| compound | symmetry | system | functional | remark | result | expt. |
|---|---|---|---|---|---|---|
| orthorhombic Rb2CoBi2 | Cmcm | - | DFT-PBE | - | largest atomic spin magnetic moment 1.240 μB | - |
| rhombohedral BiFeO3 | R3c | - | DFT-r2SCAN | - | largest atomic spin magnetic moment 3.943 μB | ordered moment 3.9 μB (for Fe, give or take 0.2, including the spin that spreads onto neighbouring oxygen, at 5 K, by inelastic neutron scattering, on a single crystal) |
| tetragonal Rb3Fe2CoF9 | P4/mmm | - | PBE+U | - | largest atomic spin magnetic moment 3.790 μB | - |
| hexagonal GdH3O3 | P63/m | +1% (0001) biaxial strain, out-of-plane dimension fixed | DFT-PBE | - | largest atomic spin magnetic moment 6.793 μB; strain-induced change in total energy 0.347 meV per atom; average in-plane normal stress (+ tensile, − compressive) 1.252 GPa | - |
| Sr4ZrCr3O12 | Cmmm | - | DFT-r2SCAN | - | largest atomic spin magnetic moment 2.080 μB | - |
| huebnerite MnWO4 | - | magnetic ordering: ferromagnetic | DFT (LDA) | - | largest atomic spin magnetic moment 4.164 μB | MnWO4 (wolframite, monoclinic P2/c): ordered moment 4.5 μB (for Mn, 9 K, neutron diffraction) |
| hexagonal Fe2SbTe | P-6m2 | +1.6% [0001] uniaxial strain | DFT-HSE06 | - | largest atomic spin magnetic moment 2.528 μB | - |
| monoclinic Ba2LaCr3O9 | C2 | - | PBE+U | - | largest atomic spin magnetic moment 2.830 μB | - |
| CaMn2S3 | P-3m1 | - | DFT-r2SCAN | - | largest atomic spin magnetic moment 4.485 μB | - |
| GdOBr | P4/nmm | - | PBE+D3(BJ) | - | largest atomic spin magnetic moment 6.770 μB | - |
| CrTiCN | R3m | -1% biaxial strain in the (0001) plane | optB88-vdW | doubtful | largest atomic spin magnetic moment 1.518 μB | - |
| Suzuki-type Li6CoCl8 | - | - | HSEsol | - | largest atomic spin magnetic moment 2.643 μB | - |